Calculated properties

1. orthorhombic AlTh in Cmcm, +2.4% uniaxial strain along [100]: AM05 volume 26.1 Å³/atom
2. VZn3 in Pm-3m, -3% biaxial strain in the (001) plane: GGA-PBE volume 13.5 Å³/atom; vs experimental value: unstrained VZn3 (Pm-3m): volume = 14.24 Å³/atom (diffraction)
3. rhombohedral ZnCdAsBr in R3m: MACE-MPA-0 (machine-learned potential) volume 30.8 Å³/atom
4. In2GaAlO6 in P-6m2, -0.75% biaxial strain in the (0001) plane: MACE-MPA-0 (machine-learned potential) volume 11.5 Å³/atom